First-principles data

compound; symmetry; case; theory; remark; highest phonon wavenumber at q = 0 (without LO–TO splitting) [cm⁻¹]; experimental value
tetragonal MoPt2Cu; P4/mmm; -; PET-OMat-S (machine-learned potential); without LO-TO splitting; 218; -
Ga2SeS; R3m; -0.5% uniaxial strain along [1-100]; rVV10; without LO-TO splitting; 325; unstrained GaSe0.5S0.5 (alloy, layered hexagonal, P63/mmc): highest zone-centre phonon 340 cm⁻¹ (Raman spectroscopy)
Ti2MoPd3Ge3; Amm2; -; PET-OMAD-S (machine-learned potential); without LO-TO splitting; 270; -
rhombohedral LuFClI; R3m; on the lattice of LaFClI; r2SCAN+D3(BJ); without LO-TO splitting; 263; -
tetragonal AgCu; I4_1/amd; -; SevenNet-l3i5 (machine-learned potential); without LO-TO splitting; 189; -
trigonal SrMgCu2Cd2; P-3m1; -; HSE06; without LO-TO splitting; 201; -
tetragonal vanadium monoxide (VO); P4/nmm; -; HSEsol; without LO-TO splitting; 536; -
orthorhombic ReTiMo2Te8; Pmm2; -; r2SCAN+rVV10; without LO-TO splitting; 289; -
hexagonal Ta2Ru2VN5; P-6m2; -; PET-OMat-S (machine-learned potential); without LO-TO splitting; 641; -
monoclinic NbNi; P2_1/m; -; r2SCAN; without LO-TO splitting; 253; -
trigonal InGa5Sb6; P3m1; -; PBEsol; without LO-TO splitting; 215; -
tetragonal K2TeBr4I2; I4/m; -3% biaxial strain in the (001) plane; r2SCAN; without LO-TO splitting; 179; -
ZrScRh10; C2/m; -2.25% uniaxial strain along [100]; PBEsol; without LO-TO splitting; 259; -
tetragonal magnesium indium telluride (MgIn2Te4); I4/m; -; PBEsol; without LO-TO splitting; 224; -
orthorhombic Au3SF2; Immm; +0.8% uniaxial strain along [100]; rVV10; without LO-TO splitting; 295; -
hexagonal BiTeF; P6_3mc; -; AM05; without LO-TO splitting; 211; -
rhombohedral CuAlSn2O6; R3; at 16 GPa; SevenNet-0 (machine-learned potential); without LO-TO splitting; 731; -
trigonal SrAgZn2Si2; P-3m1; -; PET-OMat-S (machine-learned potential); without LO-TO splitting; 266; -
rhombohedral CaZn2WO6; R3; -; PBEsol; without LO-TO splitting; 811; -
orthorhombic stannous oxide (SnO); Pmn2_1; +3.6% shear strain between [100] and [001]; r2SCAN+rVV10; without LO-TO splitting; 527; -
rhombohedral Ti3Nb3Au2; R32; -; PET-MAD-S 1.6 (machine-learned potential); without LO-TO splitting; 284; -
monoclinic BaAg2SnS2Se2; C2; -1% biaxial strain in the (001) plane; PET-OMat-S+D3(BJ) (machine-learned potential); without LO-TO splitting; 328; -
Ga3Sb3Te4Se2; P-1; on the lattice of Ga3Bi3Te4Se2; r2SCAN; without LO-TO splitting; 137; -
CuCNS; P63mc; -; PBEsol; without LO-TO splitting; 2167; CuCNS (3-layer polytype, R3m): highest zone-centre phonon 2173 cm⁻¹ (powder, Raman)